At the r2SCAN meta-GGA level, monoclinic potassium mercury oxide (K6Hg5O8) (space group C2/m) shows an atomic volume of 21 Å³ per atom.

At the r2SCAN meta-GGA level, trigonal barium beryllium antimonide (BaBe2Sb2) (space group P-3m1) shows a net magnetization of 0.0 Bohr magnetons per atom.

At the HSE06 hybrid DFT level, tetragonal F1 Mn1 N4 Zn4 (space group I-4) shows a calculated energy gap of 1.9 eV.

At the r2SCAN+rVV10 level, rhombohedral lead scandium niobium oxide (Pb2ScNbO6) (space group R3m) shows an atomic volume of 14 Å³ per atom.

According to r2SCAN meta-GGA, NiIr4 (space group I4/m) has a compression modulus of 338 GPa.

At the r2SCAN+rVV10 level, hexagonal potassium tin antimonide (KSnSb) (space group P63mc) shows a density ρ of 4.31 g/cm3, an energy above the lowest-energy combination of other phases of -46 meV per atom and an energy of cohesion of 2.82 eV atom⁻¹.

At the r2SCAN meta-GGA level, tetragonal Cs1 Mn2 O8 P2 (space group I-4) shows a density ρ of 3.08 g/cm3, an energy above the lowest-energy combination of other phases of 66 meV per atom and an energy of cohesion of 5.10 eV atom⁻¹.

According to r2SCAN meta-GGA, orthorhombic B1 Na2 O3 Rb1 (space group Pmmn) has a formation energy per atom of -1.9 eV atom⁻¹.

According to r2SCAN meta-GGA, tetragonal tantalum technetium nitride (Ta2TcN2) (space group I4/mmm) has a formation energy per atom of -1.1 eV atom⁻¹.

According to GGA-PBE, inverse trirutile Mn2TeO6 (space group P42/mnm) has a formation energy per atom of -1.4 eV atom⁻¹.

At the r2SCAN meta-GGA level, cubic nickel platinum silicide (NiPt6Si) (space group Fm-3m) shows a net magnetization of 0.0 Bohr magnetons per atom.

At the r2SCAN meta-GGA level, tetragonal Ti-Ni-Al compound TiNi2Al5 (space group P4/mmm) shows an atomic volume of 14 Å³ per atom.

At the r2SCAN meta-GGA level, orthorhombic scandium nickel telluride (Sc7Ni2Te2) (space group Imm2) (spin-restricted) shows a density ρ of 4.82 g/cm3, an energy of cohesion of 4.51 eV atom⁻¹ and a total DOS at the Fermi energy of 0.817 per eV per atom.

According to r2SCAN meta-GGA, tetragonal sodium titanium nitride (Na2TiN2) (space group P4/nmm) has a formation energy per atom of -0.9 eV atom⁻¹.

According to GGA-PBE, tetragonal barium copper antimonide (BaCuSb2) (space group I4/mmm) has a net magnetization of 0.0 Bohr magnetons per atom.

Measurements on CuS (P63/mmc) find a formation enthalpy of -50.6 kJ/mol (covellite, 298 K). According to r2SCAN+rVV10, covellite CuS (space group P63/mmc) has a formation energy per atom of -0.3 eV atom⁻¹.

In experiments on NiFe2O4 (Fd-3m), the saturation moment per atom is 0.343 μB (spinel). According to r2SCAN+U, spinel NiFe2O4 (space group Fd-3m) has a net magnetization of 1.1 Bohr magnetons per atom.

At the r2SCAN+rVV10 level, tetragonal beryllium aluminum sulfide (BeAl2S4) (space group I-42m) shows a net magnetization of 0.0 Bohr magnetons per atom.

As measured, FeSe2 (Pnnm) has a volume of 16.58 Å³/atom (diffraction). According to r2SCAN meta-GGA, ferroselite (FeSe2) has an atomic volume of 16 Å³ per atom.

At the r2SCAN meta-GGA level, cubic potassium aluminum fluoride (KAlF3) (space group Fm-3m) shows a calculated energy gap of 3.5 eV.

At the GGA-PBE level, triclinic Al1 Li1 O6 Si2 (space group P1) shows a calculated energy gap of 4.9 eV.

According to r2SCAN+rVV10, triclinic thallium magnesium bromide (TlMg2Br6) (space group P-1) has an atomic volume of 29 Å³ per atom.

According to GGA-PBE, cubic silver magnesium iodide (Ag2MgI4) (space group Fd-3m) has a density ρ of 5.10 g/cm3, an energy above the lowest-energy combination of other phases of 90 meV per atom and an energy of cohesion of 2.21 eV atom⁻¹.

At the r2SCAN+rVV10 level, K2Mg2(CO3)3 (space group R32) shows a density ρ of 2.89 g/cm3 and an energy of cohesion of 5.51 eV atom⁻¹.

According to r2SCAN meta-GGA, monoclinic calcium beryllium fluoride (CaBe2F6) (space group P2) has a net magnetization of 0.0 Bohr magnetons per atom.

At the an independent-particle absorption spectrum (r2SCAN+rVV10, shifted to HSE06's gap) level, monoclinic cesium lead bismuth bromide (CsPbBiBr6) (space group P21) (gap: HSE06, wavelength: 589, thickness: 500) shows a calculated energy of the absorption threshold above the fundamental gap of 0.09 eV, a difference in optical absorption threshold between polarizations of 0.11 eV, an α(589 nm) of 0.00 per μm, a maximum theoretical power conversion efficiency (PCE) of a solar absorber layer 500 nm thick of 0.1 %, a refractive index at 589 nm of 2.25 and a Δn(589 nm) of 0.038.

According to r2SCAN meta-GGA, CuC4N3 (space group Ima2) has an atomic volume of 14 Å³ per atom.

At the r2SCAN meta-GGA level, rhombohedral manganese cobalt iridium silicide (MnCoIrSi) (space group R-3m) shows a formation energy per atom of -0.5 eV atom⁻¹.

According to r2SCAN+D4, AuTaCl7 (space group C2) (no spin) has an atomic volume of 29 Å³ per atom.

According to HSE06 hybrid DFT, trigonal AcCmO3 (space group P3m1) has a calculated energy gap of 4.8 eV.

At the GGA-PBE level, hexagonal scandium manganese gallium germanide (ScMn6Ga2Ge4) (space group P6/mmm) shows a density ρ of 7.27 g/cm3, an energy of cohesion of 3.94 eV atom⁻¹ and a total DOS at the Fermi energy of 0.80 per eV per atom.

At the r2SCAN meta-GGA level, the (111) surface of La3Ga (space group Pm-3m) shows a work function Φ of 3.0 eV.